Computed values

ordered MoS1.75Se0.25 (#156); GFN1-xTB (tight binding) (remark: doubtful: it relaxed to a cell whose proportions differ from the given one's by over 8%); theoretical maximum bandgap in the neighbourhood of the Fermi energy: 0.465 eV; theoretical gap between the highest occupied and lowest unoccupied levels: 0.465 eV
tungsten molybdenum nitride (WMoN) (#119), (100) surface, t_film = 8.5 Å; r2SCAN meta-GGA; workfunction: 3.95 eV
Fe-W-Co-Ni compound FeWCoNi (#67); DFT-LDA; magnetic moment per atom: 0.41 Bohr magnetons per atom
PbF2 (Fm-3m), (111) surface, 10.4 Å film; GGA-PBE; EA: 2.49 eV
bcc Cr, (001) surface, t_film = 4.2 Å; r2SCAN meta-GGA (remark: doubtful); magnetic moment per atom: 1.51 Bohr magnetons per atom
RuNiGe2 (P21), (001) surface, 9.5 Å film; GGA-PBEsol; workfunction: 4.57 eV
Sc-Ru compound ScRu2 (#194); GGA-PBEsol; average DOS within approximately ±0.4 eV of the Fermi level: 1.023 states/eV per atom
B2Te5 (#87), (100) surface, t_film = 16.0 Å; GGA-PBE; EA: 4.35 eV
Nb5Se2S2 (C2/m), (001) surface, 13.8 Å film; GGA-PBEsol; average nearest-neighbor distance ⟨d_NN⟩: 2.528 Å; slab thickness between the outermost nuclei: 11.82 Å; minimum atomic pair distance r_min: 2.434 Å
ordered W0.75Mo0.25Si2 (#71); GGA-PBEsol; average DOS within approximately ±0.4 eV of the Fermi level: 0.123 states/eV per atom
TiSiC2 (#186), neutral Si_C center (next to 3 Si and 1 Ti), 32-site supercell, all Δμ = 0 relative to the elemental phases; GGA-PBEsol (remark: doubtful: it includes the strain energy of another functional's geometry); E_form: 1.55 eV
CdZnSe2 (P3m1), (11-20) surface, 4.1 Å film; GGA-PBEsol; average nearest-neighbor distance ⟨d_NN⟩: 2.419 Å; slab thickness between the outermost nuclei: 2.703 Å; minimum atomic pair distance r_min: 2.368 Å
GeSb2Te4 (#160), isolated sheet, 1-layer; rev-vdW-DF2 (remark: doubtful); ionisation energy: 4.76 eV
CaF2-type CoSi2, (111) surface, t_film = 15.3 Å; DFT-LDA; average DOS within approximately ±0.2 eV of the Fermi level: 0.461 states/eV per atom
Mg-Pd-Zn compound Mg2PdZn (#123); GGA-PBEsol; cell volume per atom: 16.3 Å³/atom
ordered Sn0.5Ge0.5Te (#8), (010) surface, t_film = 8.6 Å; GGA-PBE; surface energy: 0.19 J/m²
ordered NiGe0.5Si0.5 (#26), (010) surface, t_film = 17.2 Å; r²SCAN+rVV10 (remark: doubtful: it includes the strain energy of another functional's geometry); surface energy: 2.40 J/m²
In4Sb3P (P-43m); GGA-PBE (remark: doubtful); polycrystalline shear modulus in the Voigt-Reuss-Hill approximation: 15.18 GPa; VRH Young's modulus: 40.52 GPa; largest normal-mode wavenumber at the simulation cell's Brillouin-zone center: 253.9 1/cm; Poisson's ratio (Voigt–Reuss–Hill average): 0.335; theoretical Vickers hardness (H_v, empirical model): 2.292 GPa; longitudinal wave speed c_L in a polycrystal: 3.409 km s⁻¹
quartz-type GeO2, (0001) surface, t_film = 5.6 Å; DFT-LDA; ionisation energy: 8.26 eV
Pb4Hf2TiSnO12 (Imm2); GGA-PBE; electron effective mass m*: 0.33 m0
Pd-Zn-Al compound PdZnAl4 (#23), Mg_Zn center, doped at 1 in 4, biaxially strained by -1.2% in the (100) plane; GGA-PBE; average DOS within approximately ±0.4 eV of the Fermi level: 0.353 states/eV per atom
chromium niobium carbide (CrNbC2) (#187), (11-20) surface, t_film = 8.7 Å; GGA-PBEsol (remark: doubtful); workfunction: 3.85 eV
ordered In0.5Al0.5P0.5As0.5 (#156), (11-20) surface, t_film = 6.1 Å; GGA-PBEsol; surface energy: 0.71 J/m²
ScInSb2Te6, sheet; HSEsol; theoretical maximum bandgap in the neighbourhood of the Fermi energy: 0.648 eV; theoretical gap between the highest occupied and lowest unoccupied levels: 0.648 eV
ordered Mg0.5Cd0.5Te (#156), (11-20) surface, t_film = 9.1 Å; PBE+D3(BJ); ionisation energy: 5.64 eV
ordered Ga0.5Al0.5Sb0.25As0.75 (#38), neutral V_As center (site 2 of 2), 48-site supercell, all Δμ = 0 relative to the elemental phases; GGA-PBE (remark: doubtful: it includes the strain energy of another functional's geometry); E_form: 3.18 eV
ordered Hf0.5Zr0.5O2 (#115), neutral V_O center (next to 2 Hf), 24-site supercell, all Δμ = 0 relative to the elemental phases; SevenNet-l3i5+D3(BJ) (machine-learned potential); E_form: 6.42 eV
Cu3Au-type MnNi3; GGA-PBE; cell length a: 3.564 Å [experiment: a = 3.59 Å (295 K)]
ordered Si0.75Ge0.25 (#44), P_Ge center, 1 in every 8 substituted; MACE-MPA-0 (machine-learned potential); ΔE_sub: -0.13 eV
Al2CO (#160), (11-20) surface, t_film = 9.7 Å; GGA-PBEsol; ionisation energy: 4.92 eV
sodium copper chloride (NaCuCl2) (#156); r²SCAN+D3(BJ); electron effective mass m*: 0.35 m0
ZnGa2Se4 (I-4), Sb substituting for Zn, under +3% of biaxial strain in the (001) plane, 1 in 5; DFT-LDA (remark: doubtful: the moment doesn't fit the electron count, so bands are partly filled on this k-mesh); net spin magnetic moment per cell: 0.750 Bohr magnetons; maximum spin magnetic moment on a single atom: 0.362 Bohr magnetons